Calculated properties

r²SCAN+U run on KCu3Ni3Sc(P2O7)4 (P1) finished: formation energy = -2.2 eV per atom
r²SCAN+rVV10 run on Ti7Mg2C7O2 (No. 139) finished: formation energy = -1.4 eV per atom
HSE06 run on NaZnF3 (Pnma) finished: formation energy = -2.7 eV per atom; vs measured: formation enthalpy -1344 kJ/mol (powder, 298 K, solution calorimetry in nitric acid)
r²SCAN run on LuTlO2 (No. 166) finished: formation energy = -2.5 eV per atom
HSE06 run on RbTlScInO4 (P2/m) finished: formation energy = -1.9 eV per atom
r²SCAN run on IrSiSe (No. 14) finished: formation energy = -0.6 eV per atom
r²SCAN+U run on V2AgO6 (No. 15) finished: formation energy = -1.8 eV per atom
r²SCAN run on CaPtIn4 (Cmcm) finished: formation energy = -0.6 eV per atom